First-principles data

alpha-gallium oxide in No. 167, (0001) biaxial strain, ε = -2.4% by DFT-PBEsol => lowest ω_opt(Γ) (< 0 if imaginary) 157.9 1/cm, ε_∞ (isotropic average) 4.310, orientationally averaged refractive index in the long-wavelength limit 2.076, n_e − n_o 0.002; vs experiment: Ga2O3 (R-3c): refractive index 2.01 (film, 269 nm, at 633 nm, spectroscopic ellipsometry); unstrained Ga2O3 (α, corundum, R-3c): electronic permittivity 3.69
AlPbS2F in No. 123, shear strain of +6.75% between the [001] and [100] directions by DFT (LDA) => lowest ω_opt(Γ) (< 0 if imaginary) -66.67 1/cm
α-lithium aluminate by SevenNet-0 (machine-learned potential) => lowest ω_opt(Γ) (< 0 if imaginary) 226.9 1/cm
Na3As-type sodium antimonide, (0001) biaxial strain, ε = +0.8% by RPBE => lowest ω_opt(Γ) (< 0 if imaginary) 40.35 1/cm